{"compound": "LiBaLaHf3O9", "space_group": "P3m1", "method": "DFT-PBE", "D_calc [g/cm^3]": 7.394, "mean nearest-neighbour distance [Å]": 2.137, "lattice parameter a [Å]": 5.860, "cell parameter along the c axis [Å]": 7.270, "mean Ba-site bond distance (CN = 3) [Å]": 2.843}
{"compound": "Ga₃PAs₂", "space_group": "P6₃mc, hexagonal", "system": "under biaxial strain of +1.6% in the (101̄0) plane, other dimensions fixed", "method": "DFT-PBEsol", "mean nearest-neighbour distance [Å]": 2.423, "shortest P nearest-neighbour distance [Å]": 2.398, "longest P bond length in the first coordination shell [Å]": 2.421}
{"compound": "Al₄Sb₃N", "space_group": "P4̄3m, cubic", "method": "DFT-PBEsol", "lowest optical-branch frequency at the BZ center (negative for an imaginary mode) [1/cm]": 58.87}
{"compound": "CuAu-ordered GaInP₂", "system": "(001) biaxial strain, ε = +0.8%", "method": "DFT (LDA)", "cell volume per atom [Å³/atom]": 22.4}
{"compound": "Rb₂PtC₂", "space_group": "P3̄m1, trigonal", "method": "DFT-PBEsol", "cell volume per atom [Å³/atom]": 25.7, "experimental value": "volume = 26.08 Å³/atom (diffraction)"}
{"compound": "Ga4Se3S", "system": "sheet, -0.5% biaxial strain in its plane", "method": "DFT-PBEsol", "average electron effective mass [m0]": 0.22}
{"compound": "Hf₃SnO₈", "space_group": "Pmm2, orthorhombic", "method": "GW (G0W0 from PBE)", "calculated electronic band gap [eV]": 4.29}
{"compound": "WMoS2Se2", "system": "sheet, +0.75% biaxial strain in its plane", "method": "Stillinger-Weber (force field)", "remark": "without LO-TO splitting", "highest-frequency Γ mode without LO–TO splitting [1/cm]": 466}